{"formula": "In3P2Sb", "sg": "F222", "xc": "PET-OMAD-S (machine-learned potential)", "volume [Å³ per atom]": 28.2}
{"formula": "AlB3N2As2", "sg": "Pmm2", "xc": "r²SCAN+rVV10", "volume [Å³ per atom]": 12.9}
{"formula": "hcp Ru", "sg": "P6_3/mmc", "case": "at p = 4 GPa", "experimental value": "Ru (P63/mmc) at ambient pressure: volume = 13.55 Å³/atom (diffraction)", "xc": "r2SCAN meta-GGA", "volume [Å³ per atom]": 13.4}
{"formula": "ordered Ge0.5Si0.5O2", "sg": "P321", "xc": "r2SCAN meta-GGA", "volume [Å³ per atom]": 16.6}
{"formula": "HfSc2BaO6", "sg": "R32", "xc": "DFT (PBEsol)", "volume [Å³ per atom]": 12.9}
{"formula": "Ta3W4Ag", "sg": "Pm", "case": "+0.5% uniaxial strain along [010]", "xc": "DFT (PBE)", "volume [Å³ per atom]": 17.0}
{"formula": "TiZrSr2O6", "sg": "P4/mmm", "xc": "PET-MAD-S 1.6 (machine-learned potential)", "volume [Å³ per atom]": 13.1}
{"formula": "TiTaSi2", "sg": "Cmmm", "case": "under biaxial strain of -0.8% in the (010) plane", "xc": "DFT-LDA", "volume [Å³ per atom]": 14.4}
{"formula": "Sn3Se2Te", "sg": "I4/mmm", "case": "+1% biaxial strain in the (100) plane", "xc": "DFT (PBEsol)", "volume [Å³ per atom]": 28.2}
{"formula": "Pt3Ti2Se10", "sg": "P-3m1", "case": "under biaxial strain of -1.2% in the (0001) plane", "xc": "GFN1-xTB (tight binding)", "volume [Å³ per atom]": 18.5}
{"formula": "PtGe", "sg": "P2_13", "experimental value": "PtGe (Pnma): volume = 16.08 Å³/atom (diffraction)", "xc": "PET-MAD-S 1.6 (machine-learned potential)", "volume [Å³ per atom]": 16.5}
{"formula": "GeSb2Te4", "sg": "R-3m", "case": "under biaxial strain of -1% in the (0001) plane", "xc": "MACE-MPA-0 (machine-learned potential)", "volume [Å³ per atom]": 30.2}